Q: What does LAK give for potassium chloroaurate (No. 15) (remark: doubtful: it includes the strain energy of another functional's geometry)?
A: The formation energy from the elements is -1.2 eV per atom.
Measurements on KAuCl4 (P21/c) find a formation enthalpy of -609 kJ/mol (isoperibol solution calorimetry).

Task: estimate the LDA result for In₂Cu₅Ir₅ intermetallic (No. 10) (SL with (m, n) = (1, 1)) (remark: doubtful: it includes the strain energy of another functional's geometry).
Answer: formation energy from the elements 0.4 eV per atom

Task: estimate the HSE result for cobalt monosilicide (No. 62).
Answer: formation energy from the elements -0.3 eV per atom
When CoSi (P213) is measured, the formation enthalpy is -100 kJ/mol (298 K).

Q: What does LAK give for Ir₄In₃Pb₃ intermetallic (No. 10) (SL with (m, n) = (1, 1)) (remark: doubtful: it includes the strain energy of another functional's geometry)?
A: The formation energy from the elements is 0.1 eV per atom.

Q: What does r2SCAN+SOC give for Pd₃Cu₂Sb (palladium copper antimonide) (No. 65) (remark: doubtful: it includes the strain energy of another functional's geometry)?
A: The formation energy from the elements is -0.2 eV per atom.

Task: estimate the r²SCAN result for TlSnBi intermetallic (No. 156).
Answer: formation energy from the elements 0.1 eV per atom

Task: estimate the SevenNet-0+D3(BJ) (machine-learned potential) result for MgSnO3 (Cmcm).
Answer: formation energy from the elements -2.1 eV per atom

Task: estimate the r2SCAN+SOC result for HfZr₂AlN (hafnium zirconium aluminum nitride) (No. 63) (remark: doubtful: it includes the strain energy of another functional's geometry).
Answer: formation energy from the elements -1.1 eV per atom

Task: estimate the HSE result for Ta₃Te (tantalum telluride) (No. 223).
Answer: formation energy from the elements 0.0 eV per atom

Q: What does SevenNet-l3i5 (machine-learned potential) give for U2SOTe2 (P-4m2) (1 + 1 superlattice)?
A: The formation energy from the elements is -1.4 eV per atom.

Task: estimate the GGA-PBEsol result for NaScS₂ (sodium scandium sulfide) (No. 156).
Answer: formation energy from the elements -1.8 eV per atom

Task: estimate the GGA-PBEsol result for CaMgSn₂O₆ (calcium magnesium tin oxide) (No. 38) (SL with (m, n) = (1, 1)).
Answer: formation energy from the elements -2.2 eV per atom

Task: estimate the HSE result for aluminum orthoniobate (No. 227).
Answer: formation energy from the elements -2.8 eV per atom

Q: What does GGA-PBEsol give for V2SnSb (Pmma) (2 + 2 superlattice)?
A: The formation energy from the elements is -0.2 eV per atom.

Q: What does OFR2 give for WPd₂Au intermetallic (No. 166) (remark: doubtful: it includes the strain energy of another functional's geometry)?
A: The formation energy from the elements is 0.0 eV per atom.

Task: estimate the MACE-MPA-0 (machine-learned potential) result for Ti₂SiGe (No. 14) (SL with (m, n) = (2, 2)).
Answer: formation energy from the elements -0.7 eV per atom

Task: estimate the GGA-PBEsol result for Ba2LiCuAs2 (C2/m) (1 + 1 superlattice).
Answer: formation energy from the elements -0.7 eV per atom

Q: What does optB86b-vdW give for Ag₂CuNiIn₄ intermetallic (No. 187) (SL with (m, n) = (1, 1)) (remark: doubtful: it includes the strain energy of another functional's geometry)?
A: The formation energy from the elements is 0.1 eV per atom.

Q: What does r²SCAN give for Hf₄WRu intermetallic (No. 123)?
A: The formation energy from the elements is -0.2 eV per atom.

Q: What does rMS-RPBEl give for Sc₄Ag₂MgCu intermetallic (No. 12) (SL with (m, n) = (2, 2)) (remark: doubtful: it includes the strain energy of another functional's geometry)?
A: The formation energy from the elements is -0.2 eV per atom.

Q: What does HSE give for NbTaAl intermetallic (No. 194) (remark: doubtful: it includes the strain energy of another functional's geometry)?
A: The formation energy from the elements is -0.3 eV per atom.

Q: What does SevenNet-0 (machine-learned potential) give for Pt₅Cd intermetallic (No. 65)?
A: The formation energy from the elements is -0.1 eV per atom.

Task: estimate the r²SCAN result for Sr₃MgSe₄ (strontium magnesium selenide) (No. 123).
Answer: formation energy from the elements -2.1 eV per atom

Task: estimate the GGA-PBEsol result for Hg₂Cd₂Mg₂S₄TeSe (No. 8) (SL with (m, n) = (2, 2)).
Answer: formation energy from the elements -0.6 eV per atom